Computed values

Calculations on lithium antimonide (#225) (+2.4% biaxial strain in the (111) plane) with GGA-PBE yield a computed lowest direct band-gap energy E_dir of 1.915 eV. In experiments on Li3Sb (Fm-3m), the smallest direct gap is 3.1 eV (film, optical).
With GGA-PBEsol, we obtain for Hf2ZrTiO8 (C222) (+1.2% biaxial strain in the (001) plane) a strain-induced change in total energy of 2.094 meV per atom and an average in-plane stress (tensile positive) of 2.178 GPa.